DFT results

Calculations on KTaO3 (Pm-3m) with HSEsol yield a theoretical least direct gap of 4.20 eV, a density of 7.16 g/cm³ and an energy above competing phases of -80 meV/atom. When KTaO3 (Pm-3m) is measured, the smallest direct gap is 4.35 eV (single crystal, spectroscopic ellipsometry) and the density is 7.022 g/cm³ (cubic perovskite, calculated from crystal structure).
With r2SCAN with independent particles and HSE06's gap, where absorption reaches 1 per μm, we obtain for Al2BaSe4 (Cccm, #66) (gap: HSE06, wavelength: 589, thickness: 500) (remark: by direct transitions alone, 0.33 eV above the indirect gap) a photon energy at which absorption reaches 1 per μm of 4.37 eV.